Simulation summary

According to r²SCAN+rVV10, Fe2RbS3 [Cmcm, no. 63] has a V/N of 23.1 Å³/atom. In the lab, it shows a volume of 23.52 Å³/atom (diffraction).
According to DFT-r2SCAN, Zn4Ta2N [P3, no. 143] has a V/N of 14.2 Å³/atom.